Computed values

SnGe2Si5 [R3m] | SevenNet-0 (machine-learned potential) | E_form: 0.06 eV/atom
HfPtS4 [P2/m] | PET-OMat-S (machine-learned potential) (remark: doubtful: it includes the strain energy of another functional's geometry) | E_form: -0.88 eV/atom
HfTi7N8 [P2/m] | revPBE (remark: doubtful: it includes the strain energy of another functional's geometry) | E_form: -1.55 eV/atom
PtCoSi2 [P4/mmm] | optB88-vdW (remark: doubtful: it includes the strain energy of another functional's geometry) | E_form: -0.11 eV/atom
YIn3N4 [Cmmm] | MACE-MPA-0 (machine-learned potential) | E_form: -0.24 eV/atom
m-hafnium oxide | SevenNet-0 (machine-learned potential) | E_form: -3.59 eV/atom [measured: formation enthalpy -1144.7 kJ/mol (monoclinic, 298 K)]
ZrPt3Si2Ge2 [Pm] | PBE | E_form: -0.50 eV/atom
Ag4GeSe2S2 [P-421m] | SevenNet-0 (machine-learned potential) | E_form: -0.10 eV/atom
Mg2SnSiN4 [I-4] | PBEsol | E_form: -0.85 eV/atom
Mg2AuAg [Fm-3m] | PET-OMAD-S (machine-learned potential) | E_form: -0.44 eV/atom
BaSrTi2O6 [Amm2] | MACE-MPA-0 (machine-learned potential) | E_form: -3.05 eV/atom
GdPrIn [Pnma] | PBE+U | E_form: -0.35 eV/atom
In2Al3P2As3 [R3m] | MACE-MPA-0 (machine-learned potential) | E_form: -0.38 eV/atom
MnFeCoIn [F-43m] | r2SCAN (remark: doubtful: it includes the strain energy of another functional's geometry) | E_form: 0.18 eV/atom
lutetium monosulfide [P63/mmc] | r2SCAN | E_form: -2.03 eV/atom [measured: LuS (Fm-3m): formation enthalpy -416.6 kJ/mol (powder, 298 K, Knudsen effusion mass spectrometry with Gibbs-Duhem integration)]
HfZrO4 [Pc] | rSCAN (remark: doubtful: it includes the strain energy of another functional's geometry) | E_form: -3.86 eV/atom
Pb2SSe [C2/m] | SCAN (remark: doubtful: it includes the strain energy of another functional's geometry) | E_form: -0.61 eV/atom
Cu4NF [P-43m] | SevenNet-l3i5 (machine-learned potential) | E_form: 0.04 eV/atom
Ca3ZrOsO7 [I4mm] | r2SCAN+rVV10 (remark: doubtful: it includes the strain energy of another functional's geometry) | E_form: -2.74 eV/atom
Cd2SeTe [R-3m] | PBEsol | E_form: -0.35 eV/atom
In7P2As5 [R3m] | PBEsol | E_form: -0.19 eV/atom
BaCaZr2O6 [Fm-3m] | MACE-MPA-0+D3(BJ) (machine-learned potential) | E_form: -3.38 eV/atom
BaYAs [I4/mmm] | PBE | E_form: -0.66 eV/atom
NiZnIn2 [P-3m1] | PET-OMat-S (machine-learned potential) | E_form: -0.06 eV/atom
MgZnSiO4 [I212121] | SevenNet-l3i5 (machine-learned potential) | E_form: -2.40 eV/atom
HfSiC2 [P-4m2] | PBEsol | E_form: 0.01 eV/atom
K2Mn3Si5O14 [P-1] | PBE+U | E_form: -2.76 eV/atom
Fe2CoMn [Cmcm] | LDA (remark: doubtful: it includes the strain energy of another functional's geometry) | E_form: -0.13 eV/atom
TaNb2VO10 [Amm2] | PBE (remark: doubtful: it includes the strain energy of another functional's geometry) | E_form: -2.56 eV/atom
Sc3Ge2Cl [P-3m1] | PET-OMAD-S (machine-learned potential) | E_form: -1.01 eV/atom
Hf3VSSe7, freestanding sheet | MACE-MPA-0 (machine-learned potential) | E_form: -1.19 eV/atom
Pb2CaMoO6 [Fm-3m] | PBEsol | E_form: -1.88 eV/atom